DFT results

rev-vdW-DF2 run on monoclinic As5 Ni1 Os3 Sb3 (Pm), biaxially strained by -3% in the (001) plane, cell otherwise fixed finished: electronic DOS in a window of about ±0.4 eV centered on the Fermi energy = 0.254 states/eV per atom
PET-MAD-S 1.6 (machine-learned potential) run on γ-cuprous bromide (F-43m), uniaxial [110] strain of +1.6% (remark: without LO-TO splitting) finished: top zone-centre optical mode = 137 cm^-1 [observed: unstrained CuBr (F-43m): highest zone-centre phonon = 135 cm⁻¹ (77 K, inelastic neutron scattering)]
LDA run on monoclinic ordered Al0.5Ga0.5P0.25As0.75 (Pm) finished: formation energy per atom = -0.4 eV per atom
GGA-PBEsol run on InGaAs2 (P-4m2), on the lattice of InGaSb2 finished: bulk modulus = 17 GPa
GGA-PBEsol run on MnAl2O4 (Fd-3m), on the lattice of MnV2O4 finished: theoretical band gap = 1.3 eV
optB88-vdW run on rhombohedral N8 Nb3 Ti4 Zr1 (R3m) finished: theoretical band gap = 0.0 eV
RPBE run on fcc Ca (Fm-3m), -3% uniaxial strain along [001] finished: theoretical band gap = 0.0 eV [observed: unstrained Ca (fcc, Fm-3m): band gap = 0 eV (a metal, no gap)]
r²SCAN run on orthorhombic Al1 Ga1 N1 P1 (Pmm2) finished: average volume per atom = 15 Å3/atom